Calculated properties

PS3F in Pc, ε_biax = +3.6% in the (100) plane by revPBE0 → calculated minimum direct band gap 4.208 eV
YCrO3 in Pnma, +1.6% uniaxial strain along [100], other dimensions held by r2SCAN+rVV10 (remark: not the ground state) → harmonic average of the effective mass of holes over crystal directions 2.728 mₑ, maximum local spin moment 2.831 Bohr magnetons [experiment: unstrained YCrO3 (orthorhombic perovskite, Pnma): ordered moment = 2.45 μB (for Cr, 12 K, neutron powder diffraction)]
PtCo2IrSi4 in Pmmm, using the IrCo2NiSi4 cell parameters by DFT-r2SCAN → nearest-neighbor distance averaged over all atoms 2.451 Å, ⟨d⟩ from the Pt site to its 14 NNs 2.632 Å
B4BiAsSb2 in Amm2, ε_biax = +0.8% in the (001) plane by HLE17 → photon energy at which the absorption coefficient reaches 10 μm⁻¹ 2.452 eV, optical reflectance for 589 nm light 35.72 %, RI at 589 nm 3.963, extinction coefficient at 589 nm 0.163, RI at 193 nm 1.726, extinction coefficient at 193 nm 3.102
alpha-GaAgO2 in R-3m, uniaxially strained by -0.8% along [0001] by HSE06+BSE → refractive index at 589 nm including excitonic effects 2.507
TeSe3O8 in C2 by DFT-r2SCAN → harmonic average of the effective mass of holes over crystal directions 2.304 mₑ
AuNa3Te2 in I4132, uniaxially strained by +3.6% along [111] by DD-r2SCANH → calculated minimum direct band gap 3.519 eV
Cu4SrP3 in P4/mmm by MS-PBEl → formation energy per atom -0.34 eV per atom
TaCoTe5 in Cmcm by r2SCAN+rVV10 → polycrystalline shear modulus in the Voigt-Reuss-Hill approximation 21.86 GPa, polycrystalline Young's modulus (Hill) 55.78 GPa, Poisson's ratio (Hill) 0.276
Ru2LiP in Cmcm by MACE-MPA-0 (machine-learned potential) (remark: doubtful: it relaxed to a cell whose proportions differ from the given one's by over 8%) → formation energy per atom -0.38 eV per atom
wurtzite HgS in P63mc by AM05 → B0 58 GPa [experiment: HgS (phase not stated): bulk modulus = 68.6 GPa]
Al3CuPtNi in Pmm2, external pressure of 7.5 GPa by PET-OMat-S (machine-learned potential) → volume 15.4 Å^3/atom
Rh4NiMn5 in P3m1 by DFT-PBEsol → near-Fermi-level density of states (DOS, window half-width ≈ 0.2 eV) 1.093 states/eV per atom, spin polarisation in the vicinity of the Fermi level -5.93 %, maximum local spin moment 0.317 Bohr magnetons
MnFe4Co2Pd in I4/mmm by DFT-HSE06 → near-Fermi-level density of states (DOS, window half-width ≈ 0.2 eV) 0.369 states/eV per atom, spin polarisation in the vicinity of the Fermi level -21.39 %, maximum local spin moment 3.723 Bohr magnetons
MgHg3CdSe5 in Imm2 by DFT-r2SCAN (remark: doubtful: the gap is so narrow that the bands may be inverted) → effective mass of electrons 0.04 mₑ
Ga3ZnAu2 in P-4m2 by DFT-PBEsol → volume 18.5 Å^3/atom
Pt2Co3Fe3 in Fmmm by DFT-r2SCAN (remark: doubtful: it relaxed to a cell whose proportions differ from the given one's by over 8%) → formation energy per atom -0.19 eV per atom
CdZnCs4Sb2H2 in Pm, uniaxially strained by -1% along [001] by PET-OMAD-S (machine-learned potential) → volume 35.7 Å^3/atom
Sc3O in P63/mcm by TM → near-Fermi-level density of states (DOS, window half-width ≈ 0.2 eV) 0.974 states/eV per atom
TiP-type HfAs in P63/mmc by OFR2 → near-Fermi-level density of states (DOS, window half-width ≈ 0.2 eV) 0.289 states/eV per atom
MnK2S2 in Ibam, uniaxially strained by -1.5% along [100] by DFT-r2SCAN → harmonic average of the effective mass of holes over crystal directions 1.153 mₑ, maximum local spin moment 4.341 Bohr magnetons, E(ε) − E(0) 0.520 meV/atom, axial stress under uniaxial loading (tensile positive) -0.375 GPa [experiment: unstrained MnK2S2 (orthorhombic MnK2S2 type, Ibam): ordered moment = 2.279 μB (single crystal, for Mn, 4 K, single-crystal neutron diffraction)]
IrAg2SrF8 in P2/m by DFT-PBEsol → magnetic moment per atom 0.08 μB/atom
Na2LiWO3Br3 in R3 by DFT-r2SCAN → formation energy per atom -1.89 eV per atom
Al2In3Sb2As3 in Imm2, ε_biax = +1% in the (010) plane by DFT-HSE06 → calculated band-gap energy 0.64 eV
BaSbAs2 in C2/m, applied [010]–[100] shear of +6.75% by DFT-r2SCAN → nearest-neighbor distance averaged over all atoms 2.705 Å, minimum first-shell coordination distance d_min of Sb 2.623 Å, distance from antimony to the furthest atom in its first coordination sphere 2.851 Å
AgC2N3 in Pnma, external pressure of 4 GPa by DFT-r2SCAN → volume 12.5 Å^3/atom [experiment: AgC2N3 (Pnma) at ambient pressure: volume = 14.53 Å³/atom (diffraction)]
CoAl2Ru2 in R3m, using the Ru2Rh2Co cell parameters by DFT-PBEsol → near-Fermi-level density of states (DOS, window half-width ≈ 0.2 eV) 0.913 states/eV per atom, spin polarisation in the vicinity of the Fermi level -0.29 %, maximum local spin moment 0.695 Bohr magnetons
Ta4C3P in R-3m by PET-OMat-S (machine-learned potential) → B0 256 GPa
wurtzite GaAs, applied [0001]–[1-100] shear of +3.6% by bond-order (force field) → E(ε) − E(0) 3.450 meV/atom, τ 1.345 GPa
Au5Co4 in I4/mmm, moments aligned ferromagnetically by DFT (LDA) → near-Fermi-level density of states (DOS, window half-width ≈ 0.4 eV) 1.115 states/eV per atom, spin polarisation in the vicinity of the Fermi level -72.98 %, maximum local spin moment 1.749 Bohr magnetons
AlIn5As4Sb2 in Pmm2, applied [010]–[100] shear of +3.6% by PBEsol+D3(BJ) → calculated band-gap energy 0.00 eV
Li4EuP3 in P4/mmm by DFT-PBEsol → B0 48 GPa